## Ca2Ga3 (space group Immm)
DFT (PBEsol) results
electronic density of states near the Fermi level (within about 0.2 eV): 0.573 states/eV per atom
G_Hill: 28.20 GPa
Young's modulus (Voigt–Reuss–Hill average): 70.66 GPa
unscreened plasma energy averaged over polarisation directions: 5.232 eV
orientation-averaged ρλ product: 13.72 10⁻¹⁶ Ω m²
VRH Poisson's ratio: 0.253

## Fe5Al4Si (space group P4/mmm), (110) in-plane biaxial strain of +3%, no out-of-plane cell relaxation
TM results
theoretical band gap: 0.0 eV

## YSeO (space group Cmce), lattice parameters set to YSO values
HSE06 hybrid DFT results
theoretical band gap: 0.9 eV

## MgAu4Sn (space group F-43m)
OFR2 results
heat of formation: -0.1 eV per atom

## YNiAl2 (space group Cmcm)
DFT (PBEsol) results
room-temperature resistivity: 22 μΩ cm

## enargite-type Cu3PS4, -1.6% isotropic strain within the (001) plane
DFT (PBEsol) results
remark: doubtful
total (electronic + ionic) dielectric constant: 11

## RuW2N3 (space group R32)
HSE06 hybrid DFT results
theoretical band gap: 0.0 eV

## K2TlAsCl6 (space group R3)
DFT-LDA results
volume per atom: 29 Å3/atom

## SrCa2Bi2 (space group P-3m1)
DFT-LDA results
heat of formation: -1.0 eV per atom

## Ag5Sn (space group P-62m)
DFT (PBEsol) results
remark: without LO-TO splitting
highest optical phonon frequency at Γ: 165 cm⁻¹

## GeSn2S6 (space group R-3)
r2SCAN+D3(BJ) results
mass per unit volume: 4.234 g cm⁻³
average distance from each atom to its closest neighbor: 2.457 angstrom
a-axis length: 6.198 angstrom
unit-cell edge length c: 17.77 angstrom
average nearest-neighbor distance at the 6-coordinate Ge site: 2.428 angstrom

## SnGe (space group Cm)
optB86b-vdW results
volume per atom: 28 Å3/atom

## LiZn2AlSe4 (space group I-4)
PET-MAD-S 1.6 (machine-learned potential) results
bulk modulus K: 50 GPa

## BaCa2MgSi2O8 (space group P-3)
DFT-LDA results
theoretical band gap: 5.4 eV

## SrIn4Bi2 (space group C2/m)
WC results
heat of formation: -0.3 eV per atom

## Sr2CuAgF8 (space group Fmmm)
SevenNet-l3i5 (machine-learned potential) results
G_Hill: 22.55 GPa
Young's modulus (Voigt–Reuss–Hill average): 59.83 GPa
Γ-point frequency of the computational cell's topmost phonon branch: 417.9 cm⁻¹
mixing energy relative to SrAgF4 and SrCuF4 in the I4/mcm structure: 8.628 meV per atom
VRH Poisson's ratio: 0.326
speed of sound (longitudinal, polycrystalline): 4.422 km s⁻¹

## HfVN2 (space group Pmmn)
HSE06 hybrid DFT results
remark: not the ground state; doubtful
theoretical band gap: 0.0 eV

## delta-Al3Ni2, under uniaxial strain of -3% in the [11-20] direction
DFT (PBEsol) results
softest optical mode frequency at q = 0 (negative if unstable): 201.7 cm⁻¹

## Li2ZnScInSe4S (space group Cm)
PET-OMat-S+D3(BJ) (machine-learned potential) results
G_Hill: 12.77 GPa
Young's modulus (Voigt–Reuss–Hill average): 34.71 GPa
Γ-point frequency of the computational cell's topmost phonon branch: 394.5 cm⁻¹
mixing energy relative to Li2ZnIn2Se4S and Li2ZnSc2Se4S in the Cm structure: -8.348 meV per atom
VRH Poisson's ratio: 0.358
speed of sound (longitudinal, polycrystalline): 3.785 km s⁻¹

## ZnIn4P4S (space group R3m)
HSE06 hybrid DFT results
volume per atom: 25 Å3/atom

## CsNa2As (space group Fm-3m)
WC results
conduction-band effective mass: 0.07 m₀

## K2PtH4 (space group I4/mmm)
DFT-LDA results
volume per atom: 17 Å3/atom

## SrPt2Hg3 (space group P6/mmm), +1.12% shear strain between [0001] and [11-20]
r2SCAN meta-GGA results
remark: without LO-TO splitting
highest optical phonon frequency at Γ: 168 cm⁻¹

## ZrIrBi (space group F-43m)
DFT (PBEsol) results
bulk modulus K: 148 GPa

## AuAsSe (space group Cm)
DFT-LDA results
volume per atom: 20 Å3/atom

## PbSnSSe (space group R3m), pressurized to 2 GPa
CAM-B3LYP results
remark: doubtful: the cell's symmetry or starting geometry may have kept it from a lower structure
volume per atom: 27 Å3/atom

## Ta4Mn (space group P-1)
v2-sregTM results
electronic density of states near the Fermi level (within about 0.4 eV): 0.804 states/eV per atom

## RhCuAl2 (space group P4/mmm)
DFT (PBEsol) results
intraband plasma energy for polarisation parallel to the c axis: 5.282 eV
orientation-averaged ρλ product: 9.554 10⁻¹⁶ Ω m²
basal-plane ρλ: 8.323 10⁻¹⁶ Ω m²
out-of-plane (c-axis) ρλ product: 13.57 10⁻¹⁶ Ω m²
VRH Poisson's ratio: 0.339
speed of sound (longitudinal, polycrystalline): 6.025 km s⁻¹

## Ga4Al2P3As3 (space group P-4m2)
GFN1-xTB (tight binding) results
bulk modulus K: 56 GPa

## In4AlN5 (space group R3m)
PET-OMAD-S (machine-learned potential) results
heat of formation: -0.2 eV per atom

## SrPb2Bi (space group P4/mmm)
vdW-DF-C09 results
volume per atom: 31 Å3/atom

## Bi4O7 (space group P-1), +3% isotropic strain within the (100) plane
r2SCAN meta-GGA results
a-axis length: 6.686 angstrom
unit-cell edge length b: 7.218 angstrom
unit-cell edge length c: 8.052 angstrom
mass per unit volume: 8.780 g cm⁻³
average distance from each atom to its closest neighbor: 2.126 angstrom
minimum first-shell coordination distance d_min of Bi: 2.057 angstrom
measured: Bi4O7 (P-1): a = 6.725, b = 6.995, c = 7.796 Å (295 K, synchrotron and neutron powder diffraction, on the paper's own axes)